First-principles data

Crystal, Space group, System, lab value, Method, Remark, Result
SnGe2Si5, I-42m, -, -, B3LYP, -, median optical transition energy 4.905 eV
Au1 Pd1 Pt1 Ti1(100), "I-4m2, #119", 5.9 Å film, -, mBEEF, -, electronic density of states near the Fermi level (within about 0.2 eV) 0.793 states/eV per atom
YSc2O4, Cmcm, "N substituting for O (next to 2 Sc and 2 Y), 1 in 24", -, r2SCAN, -, a-axis length 3.121 Å; cell length b 10.31 Å; c-axis length 10.32 Å; mean dopant-site bond length (CN = 4) 2.140 Å; change in cell volume per atom 0.099 %
ordered Sn0.125Ge0.875, "R3, #146", "V_{Ge}^{×} (site 2 of 3), 32-atom cell", -, r2SCAN, -, mean radial shift ⟨Δr⟩ of the defect's first neighbours (negative if inward) -0.334 Å; max. displacement of host atoms 1.000 Å
Au3 In2 Sb1, "Cmcm, #63", -, -, PBEsol, -, minimum optical phonon frequency ω_min at the Γ point (imaginary modes negative) 32.58 cm^-1
Ga3 Pd1 Rh2 Sc3, "P31m, #157", "Pd_{Sc}^{×}, 27-atom cell", -, PBEsol, -, electronic density of states near the Fermi level (within about 0.4 eV) 0.593 states/eV per atom
Co1 Mn1 Te2, "P-4m2, #115", "isolated sheet, 3 layers", -, HSE06, -, net magnetic moment μ 1.50 μ_B/atom
As2 Hf1 Ni1, "P4/nmm, #129", -, -, PET-OMat-S (machine-learned potential), -, mean atomic volume 16.3 Å³/atom
H16 Mg7 Ti1, "Fm-3m, #225", "Mg_{i}^{×}, 24-atom cell", -, r2SCAN, -, max. displacement of host atoms 0.259 Å
Ba2 In1 Sr1, "P4/mmm, #123", -, -, PBEsol, -, electronic density of states near the Fermi level (within about 0.4 eV) 1.107 states/eV per atom
3R-TaSe2, -, -, -, vdW-DF2, -, electronic density of states near the Fermi level (within about 0.4 eV) 0.694 states/eV per atom
Ag3 Pt1, -, "thin film exposing the (010) face, about 8 Å thick ({110} on the underlying cubic axes), with Cd for the outermost Ag", -, LDA, -, electronic density of states near the Fermi level (within about 0.2 eV) 0.423 states/eV per atom
GaB3P4, Amm2, -, -, HSE06, -, computed Eg 0.71 eV
Nb11Mo, Cmmm, "(010) surface, 20.8 Å film", -, HSE03, -, electronic density of states near the Fermi level (within about 0.2 eV) 1.172 states/eV per atom
WRh2, Pnma, "(010) surface, 4.3 Å film", -, WC, -, electronic density of states near the Fermi level (within about 0.2 eV) 1.193 states/eV per atom
ZrCl, -, sheet, -, r2SCAN+SOC, -, workfunction 4.49 eV
kesterite-type Cu2ZnGeS4, -, -, "band gap = 2.25 eV (single crystal, spectroscopic ellipsometry at room temperature)", HSE06, -, computed width of the largest electronic gap close to EF 1.997 eV; computed HOMO-LUMO gap 1.997 eV
Ba5 Sr4, "I4/mmm, #139", "H_{i}^{×}, 27-atom cell, Ba-rich", -, OFR2, doubtful: it includes the strain energy of another functional's geometry, defect formation energy -0.77 eV
Mo1 Re1 Se6 Ta1, "Cm, #8", "isolated sheet, 1 layer", -, optB88-vdW, -, ionisation energy 5.26 eV
Mg5 O6 Zn1, "P-3m1, #164", "In_{Zn}, 1 in 4", -, HSE06, -, computed width of the largest electronic gap close to EF 4.144 eV; computed HOMO-LUMO gap 0.000 eV
ordered Sn0.4Ge0.6Se0.2Te0.8(11-20), "R3m, #160", 8.7 Å film, -, HSE06, -, electron affinity (EA) 3.88 eV
wolframite-type ZnMoO4, -, "As_{Zn}, 1 in 4", -, PBEsol+DMFT, -, largest paramagnetic-state d-shell local moment at long times 0.824 μ_B; largest instantaneous d-electron local moment 1.653 μ_B
Ca2SbAt, R-3m, -, -, sX-LDA, "doubtful: the step to a band edge, which was taken from another method's bands, may not hold here", computed width of the largest electronic gap close to EF 1.245 eV; computed HOMO-LUMO gap 1.245 eV
AgCuHgSiS4, I-4, -, -, PBEsol, -, Debye temperature from elastic constants 254.4 K